Compound & Symmetry & Case & measured & Theory & Remark & Result \\
\hline
F3 Li1 V1 & P6322 & - & - & r²SCAN+U & - & theoretical density 3.65 g cm⁻³ \\
I2 Mg1 O7 & C2 & - & - & HSE06 & - & calculated energy band gap 2.64 eV \\
Li5 N3 Ni3 & P-62m & - & - & r2SCAN & - & theoretical density 3.36 g cm⁻³; cohesive energy (E_coh) 3.70 eV per atom; N(E_F) 0.30 per eV per atom \\
CuCdPS4 & P-42c & - & - & r2SCAN & - & E_form -0.47 eV per atom \\
Al1 La1 Pt1 & Pnma & - & - & PBE & - & theoretical density 9.10 g cm⁻³; energy relative to competing phases -36 meV/atom; cohesive energy (E_coh) 5.45 eV per atom; N(E_F) 0.54 per eV per atom \\
ZnRu2O4 & Fd-3m & - & - & r2SCAN & - & E_form -1.12 eV per atom \\
Bi2 I1 Pt1 & Pmma & - & - & r2SCAN & - & E_form -0.13 eV per atom \\
Ga1 In1 Te2 & C2/m & - & - & r2SCAN & - & cell volume per atom 34.6 A^3/atom \\
Ba3 Ga1 Sb3 & Pnma & - & - & r²SCAN+rVV10 & - & net magnetic moment μ 0.00 μB/atom \\
Cu1 Mo3 Se3 & P63/m & - & - & derived from a Pourbaix diagram (r²SCAN, with tabulated energies of ions and oxides) & - & max. ΔG_pbx per Mo atom (pH 0, −0.2 to 0.2 V) 1.13 eV \\
La1 Ni1 O4 Sr1 & P4/mmm & - & - & r2SCAN & - & calculated energy band gap 0.00 eV \\
Li1 S2 Sb1 & Pnma & - & - & HSE06 & - & calculated smallest direct gap 2.40 eV \\
Ge1 O1 S2 Sr1 & P212121 & - & Ge1 O1 S2 Sr1 (orthorhombic): density 3.51 g/cm³ (calculated from X-ray cell) & r²SCAN+rVV10 & - & theoretical density 3.54 g cm⁻³; energy relative to competing phases -15 meV/atom; cohesive energy (E_coh) 4.75 eV per atom \\
Ni3 S8 V3 & Cm & - & - & r2SCAN & the magnetic order is undecided & net magnetic moment μ 0.21 μB/atom \\
Al1 O4 V2 & I41/amd & - & - & r²SCAN+U & - & net magnetic moment μ 0.00 μB/atom \\
Lu2U3O10 & C2/m & - & - & r2SCAN & - & net magnetic moment μ 0.27 μB/atom \\
Cu1 F4 K1 & I4/mcm & - & - & HSE06 & - & calculated smallest direct gap 4.16 eV \\
Cl8 Mn3 Na2 & R-3m & gap: HSE06, wavelength: 589, thickness: 500 & - & an independent-particle absorption spectrum (r²SCAN+U+rVV10, shifted to HSE06's gap) & - & α at λ = 589 nm 0.00 per μm; theoretical maximum solar cell efficiency for a film 500 nm thick 0.0 % \\
La1 Zn8 Zr4 & P6/mmm & - & - & r2SCAN & - & theoretical density 7.16 g cm⁻³; cohesive energy (E_coh) 3.27 eV per atom; N(E_F) 0.64 per eV per atom \\
Ba1 K2 O4 Si1 & Pmn21 & - & - & r2SCAN & - & theoretical density 3.75 g cm⁻³; cohesive energy (E_coh) 5.12 eV per atom \\
I3Cl & P-1 & - & - & r²SCAN+D4 & - & calculated energy band gap 1.37 eV \\
Cr2 S2 Se1 & P-1 & - & - & r2SCAN & - & theoretical density 4.51 g cm⁻³; energy relative to competing phases 8 meV/atom; cohesive energy (E_coh) 4.05 eV per atom \\
Ag2 Sr1 Zn2 & I4/mmm & - & - & r2SCAN & - & N(E_F) 0.434 per eV per atom \\
Cl1 Pd1 Se1 & P-1 & - & - & r²SCAN+rVV10 & - & cell volume per atom 21.8 A^3/atom \\
PtPS & P21/c & - & - & HSEsol & - & calculated smallest direct gap 2.20 eV; theoretical density 8.33 g cm⁻³; energy relative to competing phases 32 meV/atom \\
B6 P1 & R-3m & - & - & diffusion Monte Carlo on cohesion (with LDA's fixed nodes, against r²SCAN+rVV10) & - & cohesive energy correction ΔE_coh from diffusion quantum Monte Carlo -0.22 eV per atom \\
PbSc2S4 & Pnma & - & volume 21.40 Å³/atom (diffraction) & r²SCAN+rVV10 & - & cell volume per atom 21.4 A^3/atom \\
Al2 B6 Mg1 & P6/mmm & without spin polarization & - & PBE & - & E_form -0.11 eV per atom \\
Cl12 Cs4 Nb1 Sb1 & P4/mmm & - & - & r²SCAN+rVV10 & - & net magnetic moment μ 0.00 μB/atom \\
Mg2Ni20B7 & Fm-3m & - & - & r2SCAN & - & net magnetic moment μ 0.00 μB/atom \\
Cr1 Li1 Te2 & P-3m1 & - & - & PBE & - & theoretical density 5.59 g cm⁻³; energy relative to competing phases -8 meV/atom; cohesive energy (E_coh) 3.16 eV per atom \\
B1 Se1 & R-3m & - & - & r2SCAN & - & cell volume per atom 17.1 A^3/atom \\